First-principles data

MACE-MPA-0 (machine-learned potential) run on Ti4Zr2Co5Rh [I4/mmm] finished: volume per atom = 14.5 Å3/atom
DFT-r2SCAN run on Cu2In2SiGeSe8 [C2] finished: volume per atom = 25.5 Å3/atom
MACE-MPA-0 (machine-learned potential) run on LaB8 [P6/mmm] finished: volume per atom = 14.6 Å3/atom
PET-OMat-S (machine-learned potential) run on Ba2SrCl6 [Immm] finished: volume per atom = 32.3 Å3/atom
DFT-PBEsol run on Hf4Al2S [P-1] finished: volume per atom = 18.9 Å3/atom
TM run on YbAgGe [P-62m] finished: volume per atom = 19.9 Å3/atom [experiment: volume = 19.81 Å³/atom (diffraction)]
vdW-DF-cx run on SrCaSe2S2 [Pnc2] finished: volume per atom = 23.9 Å3/atom
DFT-PBEsol run on SrCu2O3 [P2/m] (remark: doubtful: it relaxed to a cell whose proportions differ from the given one's by over 8%) finished: volume per atom = 13.1 Å3/atom
DFT-r2SCAN run on ZnPb3Si2 [Pn-3m] finished: volume per atom = 26.9 Å3/atom
MACE-MPA-0 (machine-learned potential) run on Cu3Ni3Sb2 [Fmmm] finished: volume per atom = 13.8 Å3/atom
r2SCAN+D3(BJ) run on diindium pentatelluride [C2/m] finished: volume per atom = 34.8 Å3/atom [experiment: In2Te5 (C2/c): volume = 35.19 Å³/atom (diffraction)]
DFT-PBEsol run on YZrB4 [P6/mmm] finished: volume per atom = 10.9 Å3/atom